Calculated properties

formula & space group & system & functional & remark & result & experimental value \\
\hline
NbW3 & Fm-3m & neutral W vacancy (next to 4 Nb and 4 W), 32-atom cell, W-rich & MS1 & doubtful: it includes the strain energy of another functional's geometry & defect formation energy 3.9 eV & - \\
PdTl$_2$Br$_2$Cl$_4$ & I4/mmm & Zn-on-Tl substitution, sublattice concentration 1/8 & GGA-PBEsol & - & average bond length at the dopant site (12 nearest neighbors) 3.283 Å; change in average atomic volume -0.254 % & - \\
Au$_6$CuSn$_{12}$ & R$\bar{3}$ & (10$\bar{1}$1) surface, film thickness 7.7 Å & r²SCAN & - & mean distance to the closest neighbouring atom 2.677 Å; film thickness t from the outermost nuclear positions 6.370 Å; shortest interatomic distance 2.542 Å & - \\
Sr$_5$N$_2$S$_2$ & C2/m & - & HSE & - & theoretical E$_g$^dir 1.750 eV & - \\
Te2BiAsCl2 & Cm & - & rVV10 & - & formation energy from the elements -0.6 eV per atom & - \\
NaNb$_3$O$_8$ & Pmmn & Ta-on-Nb substitution (4-fold site), sublattice concentration 1/12 & MACE-MPA-0+D3(BJ) (machine-learned potential) & - & substitutional energy -1.0 eV & - \\
Ba$_3$PAs & Cmmm & Ge-on-As substitution (4-fold site), sublattice concentration 1/6 & r²SCAN & - & M$_{tot}$ per cell 1 μ_B; highest spin magnetic moment among all atomic sites 0.535 μ_B & - \\
LaSc$_2$Ga$_2$ & I4/mmm & (100) surface, film thickness 4.4 Å & DFT-LDA & - & DOS within ~0.2 eV of E$_F$ 1.126 states/eV per atom & - \\
Rb$_2$AgCuBr$_4$Cl$_2$ & I4/mmm & Te-on-Cl substitution, sublattice concentration 1/8 & r²SCANh & doubtful & theoretical maximum gap around the Fermi energy 0.217 eV; M$_{tot}$ per cell 1 μ_B & - \\
Y$_2$C$_3$N$_6$ & C2/m & As-on-N substitution (site 2 of 3), As doping level: 8.33% & r²SCAN0 & - & theoretical maximum gap around the Fermi energy 3.949 eV; theoretical occupied-unoccupied gap 3.949 eV & - \\
Ba$_8$Sr$_6$Ir & R$\bar{3}$ & - & AM05 & - & DOS within ~0.4 eV of E$_F$ 1.338 states/eV per atom & - \\
Cd2HgTe3 & Cm & neutral Cd vacancy (site 2 of 4), 36-atom cell, from the pure elements & GGA-PBEsol & - & defect formation energy 2.2 eV & - \\
Cu$_3$Sn & - & thin film exposing the (111) face, about 9 Å thick, with platinum in place of the outermost tin & r²SCAN & - & work function Φ 4.9 eV & - \\
RhIr$_2$Te$_6$ & C2/m & - & TM & - & DOS within ~0.4 eV of E$_F$ 0.293 states/eV per atom & - \\
SnPd7Te8 & P2/m & middle pair & rev-vdW-DF2 & - & DOS within ~0.4 eV of E$_F$ 0.543 states/eV per atom & - \\
SrZnRhSn2 & P4/nmm & - & r²SCAN & - & a-axis length 4.612 Å; unit-cell parameter c 10.96 Å; density ρ 7.031 g/cm^3; mean distance to the closest neighbouring atom 2.822 Å; shortest interatomic distance 2.606 Å & - \\
ZrW$_4$O$_{12}$ & I4/mmm & Mo-on-W substitution, sublattice concentration 1/8 & vdW-DF2 & - & substitutional energy 0.2 eV & - \\
L12 Ni$_3$Fe & Pm$\bar{3}$m & Al-on-Ni substitution, sublattice concentration 1/24 & BEEF-vdW & - & DOS within ~0.4 eV of E$_F$ 0.920 states/eV per atom; near-E$_F$ spin polarization -64.22 %; highest spin magnetic moment among all atomic sites 2.896 μ_B & - \\
TiPt$_4$Se$_8$Te$_2$ & P3m1 & - & HSE06+D3(BJ) & - & highest spin magnetic moment among all atomic sites 0.095 μ_B & - \\
CeRuAsO & P4/nmm & (101) surface, film thickness 3.6 Å & PBEsol+SOC & - & surface energy 1.4 J/m² & - \\
Li$_4$Ca$_2$MgSi$_2$N$_6$ & C2/m & As-on-N substitution (7-fold site), As doping level: 16.7% & HSE & - & a-axis length 6.117 Å; b lattice parameter 10.55 Å; unit-cell parameter c 5.981 Å; mean dopant–nearest-neighbour distance 2.347 Å; change in average atomic volume 20.53 % & - \\
Cu$_3$AsS$_2$Se$_2$ & Fmm2 & Sb-on-As substitution, sublattice concentration 1/4 & r²SCAN & - & substitutional energy -0.2 eV & - \\
Cu2VS4 & - & Cl substituting for S in a sheet, 1 in 16 & vdW-DF-cx & - & DOS within ~0.4 eV of E$_F$ 0.569 states/eV per atom & - \\
Zn$_3$Ga$_2$Se$_6$ & R3 & Sb-on-Se substitution (site 1 of 4), sublattice concentration 1/18 & r²SCAN & - & a-axis length 6.871 Å; unit-cell parameter c 19.60 Å; average bond length at the dopant site (4 nearest neighbors) 2.578 Å; change in average atomic volume 1.360 % & - \\
CuFeSb & R3m & - & HSE & - & DOS within ~0.2 eV of E$_F$ 0.309 states/eV per atom; near-E$_F$ spin polarization -9.11 %; highest spin magnetic moment among all atomic sites 3.225 μ_B & CuFeSb (P4/nmm): ordered moment 1.5 μB (for Fe, neutron powder diffraction) \\
Y$_4$AuAl$_3$ & P4/mmm & (110) surface, film thickness 7.6 Å & r²SCAN & - & surface energy 1.2 J/m² & - \\
NbSi$_3$C$_4$ & Pm & Ge-on-C substitution (site 1 of 8), sublattice concentration 1/16 & r²SCAN+SOC & - & DOS within ~0.4 eV of E$_F$ 0.191 states/eV per atom & - \\
BaGeP$_2$ & I$\bar{4}$2d & (110) surface, film thickness 15.2 Å & HSE & - & VBM depth below vacuum 4.2 eV & - \\
AgAuSn & F$\bar{4}$3m & - & mBEEF & - & DOS within ~0.4 eV of E$_F$ 0.378 states/eV per atom & - \\
Ti$_4$Co$_5$Ag & P4/mmm & - & GGA-PBEsol & - & theoretical energy gap 0.0 eV & - \\
Hf2TaNbGe2 & Immm & (100) surface, 3.8 Å film & r²SCAN & - & work function Φ 3.9 eV & - \\
Rh$_2$Au$_3$Zn$_4$ & P$\bar{3}$m1 & (10$\bar{1}$0) surface, film thickness 11.1 Å & r²SCAN+D3(BJ)+SOC & - & work function Φ 4.7 eV & - \\